With MACE-MPA-0 (machine-learned potential), we obtain for ordered PbS0.2Se0.8 (I4/mmm) ((110)-plane biaxial strain: -2.25%) a strain energy of 11.45 meV per atom and an average of the two in-plane principal stresses (tension taken as positive) of -2.932 GPa.
Calculations on a 2D slab of MnBr2 (manganese dibromide) (in the MnCl2 lattice) with DFT (PBE) yield a net spin moment of 1.67 μB/atom.
With PET-MAD-S 1.6 (machine-learned potential), we obtain for B3Ru2 (P63/mmc) ((0001)-plane biaxial strain: +1%) an atomic volume of 9.5 Å^3/atom. When unstrained B3Ru2 (P63/mmc) is measured, the volume is 9.36 Å³/atom (diffraction).
With DFT (PBE), we obtain for NbAg7 (Im-3m) a ρ of 9.772 g/cm^3, a nearest-neighbor distance averaged over all atoms of 2.860 angstrom, a lattice constant a of 6.605 angstrom and a mean Ag-site bond distance (CN = 8) of 2.860 angstrom.